Simulation summary

Calculations on VFeB2 (Amm2) with GGA-PBE yield a density of states within about 0.2 eV of the Fermi level of 0.547 states/eV per atom, a mean Fermi velocity of 3.062 10⁵ m/s, a spin polarisation near the Fermi level of -9.92 %, a shear modulus (Hill average) of 190.6 GPa, a Young's modulus (Hill average) of 461.0 GPa and a largest spin moment on one atom of 1.560 μB.
With MS2, we obtain for the (001) surface of TaVO5 (P21/m) (12.4 Å film) an ionization potential of 5.99 eV.
With GGA-PBE, we obtain for a (111)-cut slab of Zr3Al (≈8 Å thick, Al → Mg substitution at the outermost Al sites) a work function of 4.08 eV.
In the lab, bulk ZnO (P63mc) shows a band gap of 3.4 eV. With GGA-PBEsol, we obtain for a (10-10)-oriented surface of zincite (ZnO) (slab thickness = 11.4 Å) a calculated band gap of 0.85 eV.